{"formula": "CdZn5S4Se2", "sg": "P3m1", "case": "+3.38% shear strain between [11-20] and [1-100]", "xc": "PET-MAD-S 1.6 (machine-learned potential)", "remark": "without LO-TO splitting", "ω_max(Γ) [cm^-1]": 334}
{"formula": "tetragonal strontium tungstate", "case": "-0.75% uniaxial deformation along [110]", "xc": "r2SCAN", "remark": "without LO-TO splitting", "ω_max(Γ) [cm^-1]": 934, "observed": "unstrained SrWO4 (I41/a): highest zone-centre phonon 921 cm⁻¹ (room-temperature Raman scattering)"}
{"formula": "potassium azide (KN3)", "sg": "#166", "xc": "WC", "remark": "without LO-TO splitting", "ω_max(Γ) [cm^-1]": 2089, "observed": "KN3 (I4/mcm): highest zone-centre phonon 2002 cm⁻¹ (infrared)"}
{"formula": "GaPSe4", "sg": "P-42c", "xc": "HSE06+D3", "remark": "without LO-TO splitting", "ω_max(Γ) [cm^-1]": 465}
{"formula": "In2Al3N5", "sg": "R3m", "xc": "PBEsol", "remark": "without LO-TO splitting", "ω_max(Γ) [cm^-1]": 820}
{"formula": "LaScTa2O8", "sg": "#5", "xc": "r2SCAN", "remark": "without LO-TO splitting", "ω_max(Γ) [cm^-1]": 805}
{"formula": "WOBr3", "sg": "C2/m", "case": "-2% uniaxial strain along [100]", "xc": "rVV10", "remark": "without LO-TO splitting", "ω_max(Γ) [cm^-1]": 534}
{"formula": "SnHg4Se5", "sg": "#82", "xc": "PBEsol", "remark": "without LO-TO splitting", "ω_max(Γ) [cm^-1]": 168}
{"formula": "SrSnSO6", "sg": "#149", "xc": "SevenNet-l3i5+D3(BJ) (machine-learned potential)", "remark": "without LO-TO splitting", "ω_max(Γ) [cm^-1]": 710}
{"formula": "NaAlS2", "sg": "#164", "xc": "vdW-DF-C09", "remark": "without LO-TO splitting", "ω_max(Γ) [cm^-1]": 452}
{"formula": "2H-CuAlO2", "sg": "P63/mmc", "xc": "r2SCAN", "remark": "without LO-TO splitting", "ω_max(Γ) [cm^-1]": 864, "observed": "CuAlO2 (delafossite, R-3m): highest zone-centre phonon 767 cm⁻¹ (powder, Raman spectroscopy)"}
{"formula": "CdLa3O", "sg": "Pm-3m", "case": "+2% uniaxial strain along [110], other dimensions held", "xc": "HSE06", "remark": "without LO-TO splitting", "ω_max(Γ) [cm^-1]": 330}
{"formula": "Ca2MgN2", "sg": "#12", "case": "-1% (001) biaxial strain", "xc": "r2SCAN", "remark": "without LO-TO splitting", "ω_max(Γ) [cm^-1]": 574}
{"formula": "ordered Cs1.5Rb0.5S", "sg": "#115", "xc": "r2SCAN", "remark": "without LO-TO splitting", "ω_max(Γ) [cm^-1]": 176}
{"formula": "CaClI", "sg": "#156", "xc": "rVV10", "remark": "without LO-TO splitting", "ω_max(Γ) [cm^-1]": 210}
{"formula": "alpha-NbPd3", "case": "+5.4% [110]/[001] shear strain", "xc": "HSE06", "remark": "without LO-TO splitting", "ω_max(Γ) [cm^-1]": 215}